Computed values

PBE+D3(BJ) run on Ga4TeSeS2 in P3m1, trigonal, -1.6% (0001) biaxial strain finished: volume = 23.9 A^3/atom
DFT-PBE run on Fe2CoPd in Amm2, orthorhombic finished: volume = 12.7 A^3/atom
PET-OMAD-S+D3(BJ) (machine-learned potential) run on Y2Sc3Al2N7 in R3m, rhombohedral finished: volume = 10.9 A^3/atom
WC run on CaCl2 in P42/mnm, tetragonal finished: volume = 27.9 A^3/atom [observed: CaCl2 (Pnnm): volume 28.09 Å³/atom (diffraction)]
rev-vdW-DF2 run on PbBiSbSe4 in R3m, rhombohedral finished: volume = 28.5 A^3/atom
PBE+D3(BJ) run on Mo2S3Te in P-6m2, -2% biaxial strain in the (0001) plane finished: volume = 18.2 A^3/atom
PET-OMat-S (machine-learned potential) run on SnGe4SeTe4 in R3m, +1.5% uniaxial strain along [0001] finished: volume = 28.7 A^3/atom
DFT-PBE run on Ga3BIn in Pm-3m finished: volume = 18.4 A^3/atom
MACE-MPA-0+D3(BJ) (machine-learned potential) run on HfCl4 in P2/c, monoclinic finished: volume = 27.8 A^3/atom [observed: volume 27.35 Å³/atom (diffraction)]
PET-MAD-S 1.6+D3(BJ) (machine-learned potential) run on cubic PbTiO3 finished: volume = 12.1 A^3/atom [observed: PbTiO3 (P4mm): volume 12.67 Å³/atom (158 K, diffraction)]
GFN1-xTB (tight binding) run on SnSi4Ge5 in R3m, rhombohedral, -1.6% axial strain in the [0001] direction finished: volume = 23.8 A^3/atom
DFT-PBE run on TaMo in Cmmm finished: volume = 16.9 A^3/atom
DFT-PBEsol run on WMo5N6 in C2/m, monoclinic, +2% axial strain in the [001] direction finished: volume = 9.9 A^3/atom
PBE+U run on EuNi3In6 in Pmmn, orthorhombic finished: volume = 20.6 A^3/atom
DFT-r2SCAN run on Nb4CN3 in P3m1, trigonal finished: volume = 13.6 A^3/atom
PET-MAD-S 1.6 (machine-learned potential) run on BaSr3Pb4 in Cm, +0.5% biaxial strain in the (001) plane finished: volume = 38.5 A^3/atom
PBE+D3(BJ) run on CuBiCl4 in C2/m, monoclinic finished: volume = 25.3 A^3/atom
MACE-MPA-0 (machine-learned potential) run on CdZnGeO4 in Imma, orthorhombic, +0.5% (010) biaxial strain finished: volume = 12.2 A^3/atom
PW91 run on CoNiSi2 in Pmn21, orthorhombic finished: volume = 12.1 A^3/atom
DFT-PBE run on Ta in Im-3m, cubic finished: volume = 18.2 A^3/atom [observed: volume 18.01 Å³/atom (diffraction)]
DFT (LDA) run on MgGeO3 in P4mm, tetragonal, pressurized to 0.5 GPa finished: volume = 11.0 A^3/atom [observed: MgGeO3 (C2/c) at ambient pressure: volume 10.88 Å³/atom (293 K, diffraction)]
PET-OMat-S (machine-learned potential) run on shandite Ni3Pb2S2 finished: volume = 18.2 A^3/atom [observed: volume 17.51 Å³/atom (diffraction)]
PET-OMat-S (machine-learned potential) run on AuCuSn2 in P3m1, trigonal, -2% axial strain in the [0001] direction finished: volume = 21.4 A^3/atom
SevenNet-0 (machine-learned potential) run on HfTiO4 in R-3m, rhombohedral finished: volume = 10.1 A^3/atom
DFT-PBE run on SnSi2Ge3 in Imm2, orthorhombic finished: volume = 24.4 A^3/atom
DFT-PBE run on 2H-CuScO2 finished: volume = 13.1 A^3/atom [observed: volume 12.79 Å³/atom (250 K, diffraction)]
DFT-PBE run on TiVCo2Si2 in Pmn21, +1.5% biaxial strain in the (001) plane finished: volume = 12.8 A^3/atom
optB88-vdW run on SiSn in P63/mmc, hexagonal finished: volume = 24.1 A^3/atom
PBE+U run on Fe4GeO8 in P-1, triclinic finished: volume = 11.8 A^3/atom
PBE+D3(BJ) run on CdHgZnS3 in P3m1, trigonal, -2% (0001) biaxial strain finished: volume = 22.8 A^3/atom
DFT-PBEsol run on NbMo2 in P-3m1 finished: volume = 16.0 A^3/atom
DFT-PBEsol run on TiN finished: volume = 9.3 A^3/atom [observed: volume 9.49 Å³/atom (diffraction)]